DFT results

Ga5AlP3As3 (Pm, no. 6), Bi(As) defect (site 2 of 3), 1-in-6 replacement | HSE06@PBE | calculated widest gap in the density of states around E_F: 1.368 eV | calculated ε(lowest unoccupied) − ε(highest occupied): 1.368 eV
orthorhombic Sb2Se3 (Pnma), sheet, 1 layer | PBEsol+D3 | conduction-band effective mass: 0.13 m0
In6Al (C2/m, no. 12), (110) facet, 9.6 Å thick | DFT (PBE) (remark: doubtful) | near-Fermi-level density of states (DOS, window half-width ≈ 0.2 eV): 0.397 states/eV per atom
hcp Mn, (0001) facet, 12.0 Å thick | DFT (PBEsol) (remark: doubtful) | WF: 5.1 eV [experiment: Mn (I-43m): work function = 4 eV (value at 0 K)]
ordered Ge0.5Si0.5C (P3m1, no. 156), Si(i)^{×} defect, 36-atom supercell | DFT (PBEsol) | greatest distance moved by any host atom: 0.198 Å
BiSc3Se2TeS3, sheet | DFT (PBE) (remark: doubtful) | electron affinity χ: 5.0 eV
Pd6GeSi2 (P3, no. 143) | AM05 | near-Fermi-level density of states (DOS, window half-width ≈ 0.4 eV): 0.227 states/eV per atom
YSc4GaN6 (P2/m, no. 10), C(N) defect (site 2 of 4), 1-in-12 replacement | revPBE | calculated ε(lowest unoccupied) − ε(highest occupied): 0.000 eV
Al2InB3As6 (Cm, no. 8) | r2SCAN meta-GGA | average nearest-neighbor distance around As (CN = 3): 2.256 Å
InAlNSb (R3m, no. 160), V(In)^{×} defect, pure-element reservoirs, 28-atom supercell | DFT (PBEsol) | energy of formation: 1.0 eV
HfTe3 (P21/m, no. 11), sheet, 3-layer slab | PBE+D3(BJ) (remark: doubtful) | energy of cleavage: 0.8 J/m²
fluorite-type NiSi2, (111) facet, 12.4 Å thick | DFT (PBE) | near-Fermi-level density of states (DOS, window half-width ≈ 0.2 eV): 0.304 states/eV per atom
rock-salt MgSe (Fm-3m, no. 225), (001) facet, 13.6 Å thick | rSCAN | electron affinity χ: 3.2 eV
NbWTe4, Sb(Te) defect (next to 1 Nb and 2 W) in a sheet, biaxial ε_∥ = +3%, doping level 1 in 24 | DFT (PBE) | a: 3.713 Å | b: 6.434 Å | thickness excluding van der Waals radii: 3.742 Å | average distance from the dopant site to its 3 nearest neighbors: 2.801 Å | per-atom area change ΔA/A_0: 0.000 %
zinc-blende InSb (F-43m, no. 216), (110) facet, 13.8 Å thick | r2SCAN meta-GGA | valence band maximum below the vacuum level: 4.7 eV [experiment: ionisation energy = 4.77 eV (single crystal, (110) face, photoelectric threshold)]
InBPSb (P3m1, no. 156), (11-20) facet, 3.9 Å thick | DFT (PBE) | valence band maximum below the vacuum level: 5.1 eV
NbVN2 (Pmm2, no. 25), Cr(V) defect, 1-in-8 replacement | DFT (PBE) (remark: doubtful) | near-Fermi-level density of states (DOS, window half-width ≈ 0.4 eV): 0.191 states/eV per atom
Cu6TeS2Se3 (P3m1, no. 156) | DFT (PBEsol) | near-Fermi-level density of states (DOS, window half-width ≈ 0.4 eV): 0.340 states/eV per atom
alpha-Ta2C (P-3m1, no. 164), (11-20) facet, 4.6 Å thick | DFT (PBE) | WF: 3.7 eV
ordered InTe0.5Se0.5 (Cm, no. 8) | r²SCAN+D3(BJ) | calculated lowest direct band-gap energy E_dir: 0.692 eV
rock-salt ScN | DFT (PBEsol) | near-Fermi-level density of states (DOS, window half-width ≈ 0.4 eV): 0.040 states/eV per atom | G_VRH: 166.5 GPa | VRH Young's modulus: 396.7 GPa | elastic modulus C11: 429.9 GPa | elastic modulus C12: 106.3 GPa | elastic modulus C44: 169.8 GPa
Sr3CrN3 (P63/m), (0001) surface, 5.3 Å film | MACE-MPA-0 (machine-learned potential) | γ_surf: 0.5 J/m²
ordered Si0.5Ge0.25Sn0.25 (P3m1, no. 156), H(i)^{×} defect, pure-element reservoirs, 36-atom supercell | r2SCAN meta-GGA (remark: doubtful: it includes the strain energy of another functional's geometry) | energy of formation: 1.1 eV
CoNiGeSi (P4mm, no. 99) | PET-OMat-S (machine-learned potential) | G_VRH: 43.74 GPa | VRH Young's modulus: 120.5 GPa | elastic modulus C11: 176.7 GPa | elastic modulus C12: 173.1 GPa | elastic modulus C13: 117.8 GPa | elastic modulus C33: 325.4 GPa
AlB2N3 (Cc, no. 9), (010) facet, 12.1 Å thick | HSE06@PBE | calculated E_gap: 3.8 eV
Ca2CuO2Br2 (I4/mmm, no. 139) | r²SCAN+D3(BJ) | average volume per atom: 18 A^3/atom [experiment: volume = 18.52 Å³/atom (diffraction)]
InGaSe2 (R3m), sheet, 4 layers | r²SCAN+SOC (remark: doubtful) | valence band maximum below the vacuum level: 5.0 eV
SrIn2 (P63/mmc, no. 194), (10-11) facet, 7.6 Å thick | DFT (PBE) (remark: doubtful: it includes the strain energy of another functional's geometry) | γ_surf: 0.7 J/m²
ZrS2, V(Zr)^{×} defect in a sheet, 36-atom supercell | DFT (PBE) (remark: doubtful: the moment doesn't fit the electron count, so bands are partly filled on this k-mesh) | total spin moment per cell: 3 Bohr magnetons | highest spin moment of any atom: 0.452 Bohr magnetons
hexagonal GdH3O3, V(O)^{×} defect, pure-element reservoirs, 28-atom supercell | DFT (PBE) | energy of formation: 3.8 eV
ordered Mg0.25Zn0.75O (Cm, no. 8), (010) facet, 6.5 Å thick | DFT (PBEsol) | electron affinity χ: 4.1 eV
YScN2 (P4/mmm, no. 123), (110) facet, 11.7 Å thick | PW91 | electron affinity χ: 3.2 eV